First-principles data

Within GW (G₀W₀@PBEsol), ordered ZnS<sub>0.2</sub>Se<sub>0.8</sub> (space group R3m) (+2.4% (11-20) biaxial strain) is found to have a theoretical band gap of 2.13 eV. Experimentally, ZnS0.2Se0.8 (P63mc) has a band gap of 2.84 eV (nanostructure, UV-vis absorption edge).
InGa4P2As3 (space group I-4m2) was studied in HLE16, where its hole mass (harmonic mean over directions) equals 0.173 m_e.
AsB<sub>4</sub>N<sub>2</sub>P (space group P3m1) (under 6 GPa pressure) was studied in PBEsol (remark: without LO-TO splitting), where its top optical phonon equals 999 cm-1.
As<sub>4</sub>Ca<sub>2</sub>Ga<sub>2</sub>Sr (space group C2/m) was studied in HSE06, where its theoretical band gap equals 0.45 eV.
Within PBEsol, I<sub>2</sub>Li<sub>4</sub>O (space group I4/mmm) is found to have an energy of formation of -1.59 eV/atom.
CaInSSe (space group R3m) was studied in PET-MAD-S 1.6 (machine-learned potential), where its lowest optical phonon at the zone centre (negative if imaginary) equals 66.41 cm⁻¹.
C<sub>6</sub>Si<sub>5</sub>Ti (space group R3) was studied in LAK (remark: doubtful: it includes the strain energy of another functional's geometry), where its energy of formation equals -0.23 eV/atom.
In<sub>2</sub>SbTe (space group P4/mmm) was studied in HISS, where its elastic Debye temperature equals 221.9 K.